Computed values

(CH3Cl)2(Cl2) (space group P-1) by HSE06 => calculated band gap 4.27 eV
RbNbO3 (space group P4mm, No. 99) by r2SCAN => volume 16.2 Å³ per atom; vs experiment: RbNbO3 (P-1): volume 17.24 Å³/atom (diffraction)
BePtSe3 (space group Cmcm, No. 63) by r2SCAN+rVV10 => magnetic moment 0.00 μB per atom
Rb3AgO (space group Pm-3m, No. 221) by HSE06 => calculated band gap 0.99 eV
TiGeO3 (space group R-3, No. 148) by r2SCAN => formation energy -2.45 eV per atom
AlMo(BO3)2 (space group R-3, No. 148) by r2SCAN+U => largest atomic moment 1.86 μB, magnetisation 0.00 T, lead of parallel spins over the best other order -7 meV per magnetic atom
Mn4AlSnGe (space group P3m1, No. 156) by r2SCAN => magnetic moment 0.00 μB per atom
CrNb12O8 (space group P4/mmm, No. 123) by r2SCAN => formation energy -1.58 eV per atom
LuGa3O6 (space group Pna21, No. 33) by r2SCAN+rVV10 => formation energy -2.58 eV per atom
rhombohedral perovskite LaNiO3, (11-20) surface by r2SCAN => work function 5.71 eV
VPdSi (space group Pnma) by PBEsol => volume 13.7 Å³ per atom
NiSe2 (space group Pnma, No. 62), double counting: fixed, bands: r2scan, kelvin: 600 by r2SCAN+DMFT at 600 K with a fixed double counting => magnetic ions' share of the states at the poorer edge of the gap by DMFT, taken as 0 if there is no gap or a wide band sets it 0.00 %
AlRhZrO5 (space group Pbam, No. 55) by r2SCAN => formation energy -2.54 eV per atom
CaCoCrVSe6 (space group P312, No. 149) by r2SCAN => density 5.07 g/cm³, energy above competing phases 188 meV/atom, cohesive energy 3.86 eV/atom, states at Fermi level 0.39 per eV per atom
Co2Sn2Ge (space group P-6m2, No. 187) by r2SCAN => volume 17.8 Å³ per atom
YInHfTe5 (space group P-3) by r2SCAN+rVV10 => volume 34.9 Å³ per atom